compound & symmetry & case & method & remark & average volume per atom [Å³/atom] & experiment \\
\hline
C4NbTa2W3 & Pm & - & PET-MAD-S 1.6 (machine-learned potential) & - & 12.1 & - \\
Hf3Rh2Ti & P4/mmm & - & PBEsol & - & 17.5 & - \\
B2Ir3Sc & P6/mmm & - & r2SCAN & - & 12.8 & - \\
alpha-PbO2-type GeO2 & Pbcn & -1.5% equibiaxial strain in (001) & LAK & - & 9.1 & unstrained GeO2 (P42/mnm): volume 9.20 Å³/atom (diffraction) \\
BeZn3Te4 & I-42m & +1% biaxial strain in the (001) plane & r2SCAN & - & 27.2 & - \\
InAl5AsSb5 & P3m1 & - & MS1 & - & 29.6 & - \\
Ba3O4Sr & Cmmm & - & PBEsol & - & 19.7 & - \\
GaIn5Ir4Pd2 & I4/mmm & - & PET-OMAD-S (machine-learned potential) & - & 16.3 & - \\
Fe3PdC & Pm-3m & - & r2SCAN & - & 11.6 & - \\
Ge3Ni2O8 & C2/m & - & revPBE0 & - & 10.4 & - \\
Fe2Mg3MnPt6 & Cmmm & - & PBEsol & not the ground state; doubtful: it relaxed to a cell whose proportions differ from the given one's by over 8% & 14.5 & - \\
MgPb3Sn2Te6 & P3m1 & - & PBEsol & - & 31.4 & - \\